Computed values

Pd2Si [Fm-3m]
functional: PBEsol
K_0: 182 GPa

TaTi2B6 [R-3m]
functional: PBE
K_0: 273 GPa

orthorhombic Ta-W compound TaW2 [Fmmm]
functional: PBEsol
K_0: 284 GPa

cubic zirconium cobalt phosphide (ZrCoP) [F-43m]
functional: LDA
K_0: 191 GPa

tetragonal Nb-Co-Cu compound NbCo2Cu [P4/mmm]
functional: PBEsol
K_0: 221 GPa

zircon-type lutetium vanadate, at 6 GPa
functional: PET-OMAD-S (machine-learned potential)
K_0: 171 GPa
measured: LuVO4 (I41/amd): bulk modulus 147 GPa (powder, high-pressure X-ray diffraction in methanol-ethanol)

perovskite KMgF3 [Pm-3m]
functional: PBEsol
K_0: 73 GPa
measured: bulk modulus 75.1 GPa (adiabatic)

TiTaW2 [P4mm]
functional: SevenNet-0 (machine-learned potential)
K_0: 201 GPa

hexagonal hafnium zirconium nitride (Hf3ZrN4) [P-6m2]
functional: r²SCAN
K_0: 272 GPa

tetragonal magnesium zinc telluride (MgZnTe2) [P-4m2]
functional: PET-OMAD-S (machine-learned potential)
K_0: 41 GPa

cubic Re-Ga compound Re3Ga [Pm-3n]
functional: PBEsol
K_0: 310 GPa

O3-NaRhO2
functional: PET-OMAD-S (machine-learned potential)
K_0: 124 GPa

LaYRu6B4 [P6/mmm]
functional: PET-OMAD-S (machine-learned potential)
K_0: 217 GPa

GaBAs2 [P-4m2]
functional: PBEsol
K_0: 96 GPa

cubic dimagnesium germanide, at 3 GPa
functional: PBE
K_0: 63 GPa
measured: Mg2Ge (Fm-3m) at ambient pressure: bulk modulus 54.6 GPa (single crystal, from measured single-crystal elastic constants)

Sc4Ni3PdSb4 [P-43m]
functional: PBEsol
K_0: 114 GPa

LaSnPb2 [P4/mmm]
functional: PBEsol
K_0: 57 GPa

GaAlN2 [R-3m]
functional: LDA
K_0: 263 GPa

CsCl-type HfRu
functional: PET-OMAD-S (machine-learned potential)
K_0: 196 GPa

rhombohedral lithium cobalt selenide (LiCoSe2) [R-3m]
functional: PET-OMAD-S (machine-learned potential)
K_0: 59 GPa

ScAl2In [P4/mmm]
functional: PET-OMAD-S (machine-learned potential)
K_0: 77 GPa

LiBC [P63/mmc], -0.5% uniaxial strain along [1-100]
functional: PBEsol
K_0: 159 GPa

cubic hafnium nickel tin germanide (Hf4Ni4SnGe3) [P-43m]
functional: PBEsol
K_0: 153 GPa

NaCl-type strontium monosulfide
functional: PBE
K_0: 49 GPa
measured: bulk modulus 58 GPa (powder)

tetragonal titanium(II) hydride
functional: LDA
K_0: 160 GPa
measured: bulk modulus 142 GPa (powder, synchrotron X-ray diffraction to 90 GPa)

cubic lithium aluminum silicide (LiAlSi) [F-43m]
functional: PBEsol
K_0: 66 GPa

rhombohedral sodium indium sulfide (NaInS2) [R-3m]
functional: PBEsol
K_0: 51 GPa

matlockite-type BaFCl, at 1.5 GPa
functional: PBEsol
K_0: 55 GPa
measured: BaFCl (P4/nmm) at ambient pressure: bulk modulus 44 GPa (single crystal, 298 K, ultrasonic pulse echo and Brillouin scattering)

cubic Laves phase HfNi2
functional: LDA
K_0: 215 GPa

Nb3Mo [Fm-3m]
functional: PET-OMAD-S (machine-learned potential)
K_0: 172 GPa
measured: Nb0.75Mo0.25 (alloy, Im-3m): bulk modulus 188.8 GPa (298 K, ultrasonic pulse superposition)

AlB2-type zirconium boride [P6/mmm]
functional: PBEsol
K_0: 251 GPa
measured: bulk modulus 218 GPa

rhombohedral Y-Mg compound YMg [R-3m]
functional: PBEsol
K_0: 43 GPa
measured: YMg (Pm-3m): bulk modulus 42 GPa (Voigt average from measured stiffnesses)